Computed values

Within PBE, tetragonal AgCs₂I₆Sb [P4/mmm] (-2.25% uniaxial strain along [110], other dimensions held) is found to have a calculated E_gap of 0.00 eV.

Within PBE, monoclinic LaO₆Sn₂Ta [C2/m] is found to have a volume of 16.0 Å3/atom.

monoclinic F₃MoN₃W [Cm] was studied in rev-vdW-DF2, where its ΔHf equals -1.12 eV/atom.

Within PET-OMAD-S+D3(BJ) (machine-learned potential), Hg2ZnTe3 [Imm2] (-0.75% biaxial strain in the (010) plane) (remark: without LO-TO splitting) is found to have a maximum zone-center phonon frequency (no LO-TO splitting) of 192 cm^-1.

Within PET-OMat-S (machine-learned potential), MnCo4Ni3 [P-4m2] (+3% biaxial strain in the (100) plane) is found to have a volume of 11.3 Å3/atom.

zinc-blende CSi (+1% biaxial strain in the (111) plane) was studied in PBE, where its volume equals 10.7 Å3/atom. As measured, unstrained CSi (F-43m) has a volume of 10.35 Å³/atom (diffraction).

Within PBEsol, trigonal Al₂Co [P-3m1] is found to have a density of states N(E) averaged over approximately EF ± 0.2 eV of 0.617 states/eV per atom, a mean Fermi velocity ⟨vF⟩ of 4.547 10⁵ m/s, a spin polarisation near the Fermi level of -7.85 % and a highest spin magnetic moment among all atomic sites of 0.555 Bohr magnetons.

trigonal BaCd₂P₂ [P-3m1] was studied in WC, where its calculated E_gap equals 0.75 eV. As measured, it has a band gap of 1.51 eV (extrapolated with Varshni's formula, for 0 K, by photoluminescence).

Within MACE-MPA-0 (machine-learned potential), TaO2 [I41/amd] is found to have a volume of 12.3 Å3/atom. In the lab, TaO2 (I41/a) shows a volume of 11.31 Å³/atom (diffraction).

Within PBE, orthorhombic NbRu₂Ti [Pmma] (-2% biaxial strain in the (001) plane) is found to have a density of states N(E) averaged over approximately EF ± 0.2 eV of 0.598 states/eV per atom, a strain-induced change in total energy of 14.82 meV atom⁻¹ and an average in-plane stress (σxx + σyy)/2 (tensile > 0) of -7.735 GPa.

orthorhombic Cu₂NiSn [Amm2] (+1.5% uniaxial strain along [100]) was studied in PBEsol, where its longest Cu–neighbour distance in the first coordination sphere equals 2.892 angstrom and its average Poisson strain equals -0.490 %.

Within PBEsol, orthorhombic Ca₃F₈Zn [Cmmm] (-1.2% biaxial strain in the (100) plane) is found to have a calculated E_gap of 5.56 eV.